Crystal	Symmetry	Functional	Result	experiment
ZnPtSb	F4̄3m	r²SCAN	heat of formation -0.47 eV per atom	-
Cu₃SbTe₄	I4̄2m	r2SCAN+rVV10	volume-specific absorption cross-section σ_abs/V of a small sphere in H₂O (400–700 nm) 14 μm²/μm³; volume-specific absorption cross-section σ_abs/V of a small sphere in H₂O (700–1350 nm) 6.6 μm²/μm³	-
C₁₃H₁₃O₅PW	P1̄	r2SCAN+rVV10	atomic volume 10.5 Å3/atom	-
Bi₂ErNa₃Se₆	C2/m	r2SCAN+rVV10	conduction-band effective mass 0.47 mₑ	-
PaBiBa₂O₆	Fm3̄m	r²SCAN	calculated E_gap 2.50 eV	-
WTeSe	P3̄m1	r2SCAN+rVV10	energy above hull (E_hull) 50 meV per atom; atomisation energy per atom 4.85 eV per atom; theoretical density 9.38 g/cm³; formation energy E_f calculated with spin–orbit coupling (SOC) -0.287 eV per atom	-
Cr₂VGe	Ama2	r²SCAN	elastic shear modulus 122 GPa; Young's modulus of elasticity 273 GPa; Poisson's coefficient ν 0.12; theoretical density 7.49 g/cm³; bulk modulus 119 GPa; universal anisotropic index 0.04	-
ordered InBr₀.₈Cl₀.₂	R3̄m	r2SCAN+rVV10	VB1–VB2 splitting 0.56 eV	-
CsC₄O₂N₂H₃S	C2/m	r²SCAN	atomic volume 14.1 Å3/atom	volume 13.75 Å³/atom (300 K, diffraction)
Tl₃B₃S₁₀	P1̄	r²SCAN	VB1–VB2 splitting 0.10 eV	-
IrScY	C2/m	r²SCAN	bulk resistivity times mean free path along the axis where the product is largest 24.9 ×10⁻¹⁶ Ω m²	-
Y6NiIr5	Cmmm	r²SCAN	average partial charge on yttrium by Bader partitioning 1.67 e; average partial charge on nickel by Bader partitioning -1.00 e; average partial charge on iridium by Bader partitioning -1.80 e	-